hexagonal CaZnOTe (P63mc)
functional: PBEsol
Debye temperature from elastic constants: 279.4 K

orthorhombic FeF4 (Cmmm)
functional: rVV10
remark: not the ground state
D_calc: 3.454 g/cc
average nearest-neighbor distance: 1.825 angstrom
a-axis length: 5.972 angstrom
unit cell dimension b: 6.931 angstrom
length of lattice vector c: 3.062 angstrom
mean distance between the F site and its first-shell neighbors: 1.890 angstrom

beta-MoGe2 (I4/mmm)
functional: LDA
cell volume per atom: 14.5 Å³ per atom
measured: MoGe2 (Pnma): volume = 15.65 Å³/atom (diffraction)

rhombohedral In3Ga2N4As (R3m)
functional: HSE12s
computed energy band gap: 0.00 eV